Calculated properties

| Compound | Space group | System | Functional | Remark | Result | experiment |
|---|---|---|---|---|---|---|
| AgNa2O2Tl | I4mm | - | DFT (PBEsol) | - | incompressibility 39 GPa | - |
| FeCuMn4O8 | F-43m | - | DFT (PBEsol) | - | ΔH_f -1.52 eV per atom | - |
| BiO4Se2Y3 | Amm2 | (010)-plane biaxial strain: +0.5% | r²SCAN+rVV10 | - | theoretical min. direct gap 2.528 eV | - |
| Ba2LaTaO6 | R-3 | +1.5% biaxial strain in the (0001) plane | PET-OMAD-S (machine-learned potential) | without LO-TO splitting | top zone-centre optical mode 725 cm^-1 | - |
| ordered Ge0.875Si0.125 | Pmm2 | (100)-plane biaxial strain: -3% | PET-MAD-S 1.6 (machine-learned potential) | - | lowest optical-branch frequency at the BZ center (negative for an imaginary mode) 76.17 cm^-1 | - |
| ordered Mg0.75Zn0.25O | Imm2 | - | DFT (PBE) | - | m_h* (harmonic average over directions) 1.975 mₑ | - |
| Se2Ta | - | nanosheet | DFT-LDA | - | work function φ 4.89 eV | - |
| ordered Ga0.25Al0.75N | Cm | (001)-plane biaxial strain: -1% | r2SCAN meta-GGA | - | m_h* (harmonic average over directions) 0.689 mₑ | - |
| open-framework Si (Si24) | - | (100)-plane biaxial strain: -1.5% | r²SCAN+rVV10 | - | theoretical min. direct gap 0.637 eV | unstrained Si (Cmcm): smallest direct gap = 1.51 eV (single crystal, optical absorption) |
| PbSn | R-3m | started as CuPt type | r²SCAN+rVV10 | - | ΔH_f 0.10 eV per atom | - |
| InAl2AsP2 | Cm | - | DFT (PBE) | doubtful | electron effective mass 0.35 mₑ | - |
| GeO4Zr | R-3m | - | DFT (PBEsol) | - | volume per atom 10.0 Å³/atom | GeO4Zr (I41/a): volume = 10.41 Å³/atom (diffraction) |
| PbSi5 | P3m1 | - | PET-OMat-S (machine-learned potential) | - | polycrystalline shear modulus in the Voigt-Reuss-Hill approximation 35.66 GPa; VRH-averaged elastic modulus E 90.72 GPa; C11 118.3 GPa; C12 39.13 GPa; C13 37.30 GPa; C33 133.6 GPa | - |
| Ba2ZrTiO6 | Pmm2 | - | DFT (PBEsol) | - | volume per atom 13.8 Å³/atom | - |
| Ge4SSeTe2 | Pm | - | rev-vdW-DF2 | - | volume per atom 25.2 Å³/atom | - |
| Sr2RuTiO6 | P4/mmm | at 8 GPa | DFT (PBE) | doubtful | total magnetic moment per atom 0.07 μB per atom | - |
| N5Ti2V2Zr | Immm | (001)-plane biaxial strain: +1% | SevenNet-l3i5 (machine-learned potential) | - | E(ε) − E(0) 2.596 meV/atom; direction-averaged in-plane stress σ_ip (positive for tension) 4.160 GPa | - |
| ordered Ga0.5Al0.5N | P3m1 | (0001)-plane biaxial strain: -1.5% | HSE06@PBE | - | theoretical min. direct gap 4.069 eV | - |
| willemite-II N4Si3 | - | - | revPBE+D3(BJ) | - | theoretical min. direct gap 4.247 eV | N4Si3 (cubic spinel, Fd-3m): band gap = 4.8 eV (powder, soft X-ray absorption and emission spectroscopy) |
| Li7TaO6 | R3 | +4.5% uniaxial strain along [0001] | DFT-LDA | - | E(ε) − E(0) 8.236 meV/atom; tension-positive uniaxial stress 6.830 GPa | - |
| CaCdS3Zn | P3m1 | (0001)-plane biaxial strain: +2% | DFT (PBE) | - | unit-cell edge length a 4.227 angstrom; cell parameter along the c axis 10.19 angstrom; ρ 3.306 g/cm^3; average nearest-neighbor distance 2.498 angstrom; shortest Cd nearest-neighbour distance 2.559 angstrom; distance from cadmium to the furthest atom in its first coordination sphere 2.577 angstrom | - |
| B2FePd | Amm2 | - | DFT (PBEsol) | - | volume per atom 9.0 Å³/atom | - |
| ordered In0.75Ga0.25Se | Cm | - | r2SCAN meta-GGA | - | theoretical min. direct gap 0.713 eV | - |
| Bi8Te9 | R-3m | (0001)-plane biaxial strain: -2% | r²SCAN+D3(BJ) | - | out-of-plane strain normal to (0001) 2.471 % | - |
| ordered Ta0.5Nb0.5C | R-3m | (0001)-plane biaxial strain: -1.5% | MS2 | - | density of electronic states g(E) within roughly 0.2 eV on either side of the Fermi level 0.314 states/eV per atom; Fermi velocity averaged over the Fermi surface 8.018 10⁵ m/s | - |
| NbO6Sr2Ti | P4/mmm | - | DFT (PBEsol) | - | volume per atom 12.4 Å³/atom | - |
| NiSi2 | Fm-3m | -2% [001] uniaxial strain | revPBE | without LO-TO splitting | top zone-centre optical mode 334 cm^-1 | - |
| KCdSb | P4/nmm | +1.5% uniaxial strain along [110] | AM05 | doubtful | lowest optical-branch frequency at the BZ center (negative for an imaginary mode) 36.35 cm^-1 | - |
| CGeSi3 | Cm | - | DFT (PBEsol) | - | volume per atom 16.1 Å³/atom | - |
| HfO6SnSr2 | Fm-3m | - | r2SCAN meta-GGA | doubtful | m_h* (harmonic average over directions) 1.193 mₑ | - |
| CoPd2RuSi8 | P2/m | pressure: 2.5 GPa | DFT (PBE) | - | volume per atom 14.8 Å³/atom | - |
| ordered Zr0.5Ti0.5O2 | Pmc21 | - | SevenNet-0 (machine-learned potential) | - | volume per atom 19.1 Å³/atom | - |